At the RPBE level, filled skutterudite Ru4CeSb12 shows a spin moment of Ce of 0.77 μB.

According to revTPSS, orthorhombic PtCe in Cmcm has a spin moment of Ce of 0.56 μB.

Experimentally, CeC2 (I4/mmm) has an ordered moment of 1.74 μB (for Ce, 5 K, neutron powder diffraction). According to r²SCANh, tetragonal CeC2 in I4/mmm has a spin moment of Ce of 0.93 μB.

At the vdW-DF-cx level, orthorhombic CeTe3 in Cmcm shows a spin moment of Ce of 0.64 μB.

According to DFT-PBEsol, monoclinic CePO4 has a spin moment of Ce of 0.93 μB.

At the DFT-HSE06 level, filled skutterudite Fe4CeP12 shows a spin moment of Ce of 0.84 μB.

At the optB86b-vdW level, cubic Sn3Ce in Pm-3m shows a spin moment of Ce of 0.70 μB.

At the rVV10 level, hexagonal AlCe3 in P63/mmc shows a spin moment of Ce of 0.57 μB.